Calculated properties

At the r2SCAN level, tetragonal Ag2 B1 In1 Se4 (I-4) shows a formation energy of -0.33 eV/atom.

According to r2SCAN, tau-Ni20Al3B6 has a formation energy of -0.40 eV/atom.

According to r2SCAN, monoclinic As3 Mo2 O12 Sb1 (Pm) has a formation energy of -1.63 eV/atom.

At the r2SCAN level, tetragonal intermetallic Pt3CuZn4 (I4/mmm) shows a formation energy of -0.51 eV/atom.

At the r²SCAN+U level, cubic strontium copper oxide (SrCu3O4) (Pm-3n) shows a formation energy of -1.33 eV/atom.

According to r2SCAN, SiPN3 (P21) has a formation energy of -0.81 eV/atom.

At the r2SCAN level, chalcopyrite CuBSe2 (I-42d) shows a formation energy of -0.19 eV/atom.

At the r²SCANh level, CaV3O8 (C2/m) shows a formation energy of -2.78 eV/atom.

At the r²SCAN+rVV10 level, trigonal thorium bismuth arsenide (Th3Bi2As) (P-3m1) shows a formation energy of -1.03 eV/atom.

According to HSE06+D3, rhombohedral ordered MgTe0.5Se0.5 (R3m) has a formation energy of -1.16 eV/atom.

According to r2SCAN, tetragonal intermetallic Fe3Pt4Cu (P4/mmm) has a formation energy of -0.31 eV/atom.

At the r2SCAN level, trigonal scandium indium oxide (Sc2In4O9) (P-3c1) shows a formation energy of -2.48 eV/atom.

At the r²SCAN+rVV10 level, hexagonal potassium mercury arsenide (KHgAs) (P63/mmc) shows a formation energy of -0.45 eV/atom.

At the r²SCAN+U+rVV10 level, trigonal lead manganese chloride (PbMn2Cl6) (P-31m) shows a formation energy of -1.53 eV/atom.

At the r2SCAN level, tetragonal intermetallic Tm2Cu2Hg (P4/mbm) shows a formation energy of -0.40 eV/atom.

At the rev-vdW-DF2 level, rhombohedral lithium barium germanide (LiBa2Ge) (R3m) shows a formation energy of -0.39 eV/atom.

At the PBEsol level, orthorhombic lanthanum rhodium germanide (La3Rh4Ge4) (Immm) shows a formation energy of -0.93 eV/atom.

At the r2SCAN level, tetragonal intermetallic KSr8 (I4/mmm) shows a formation energy of 0.04 eV/atom.

According to r²SCANh, Ca2ZrO4 (P4122) has a formation energy of -3.47 eV/atom.

At the r2SCAN level, rhombohedral barium cobalt oxide (Ba3Co2O9) (R-3c) shows a formation energy of -1.80 eV/atom.

According to r2SCAN, tetragonal N4 O3 Si3 Y2 (P-421m) has a formation energy of -2.33 eV/atom.

According to HSE06+D3, orthorhombic Sr2Si (distrontium silicide) (Pnma) has a formation energy of -0.48 eV/atom. Experiment gives it a formation enthalpy of -119.1 kJ/mol (powder, 298 K, Knudsen effusion mass spectrometry and weight loss).

According to r2SCAN, trigonal intermetallic Fe5Ni (P-3m1) has a formation energy of -0.05 eV/atom.

At the r²SCAN+rVV10 level, cubic intermetallic Sc2OsPt (Fm-3m) shows a formation energy of -0.90 eV/atom.

According to r²SCAN+rVV10, monoclinic Cl3 Nd5 O10 Te2 (C2/m) has a formation energy of -2.90 eV/atom.

According to PBE0, rhombohedral aluminum carbide has a formation energy of -0.19 eV/atom. Experimentally, it has a formation enthalpy of -209 kJ/mol (298 K).

According to r²SCAN+rVV10, monoclinic intermetallic Rh2Pt7 (C2/m) has a formation energy of -0.02 eV/atom.

According to r²SCAN+rVV10, tetragonal lithium magnesium hafnium sulfide (Li2MgHfS4) (I-4m2) has a formation energy of -1.70 eV/atom.

According to HSE06, Li5BiS4 (P2/m) has a formation energy of -1.16 eV/atom.

At the r²SCAN+rVV10 level, monoclinic thallium promethium telluride (TlPm3Te2) (C2/c) shows a formation energy of -1.34 eV/atom.

At the r2SCAN level, rhombohedral scandium indium sulfide (ScIn3S6) (R3) shows a formation energy of -1.09 eV/atom.

At the r2SCAN level, CaLaMgTaO6 (P21) shows a formation energy of -3.41 eV/atom.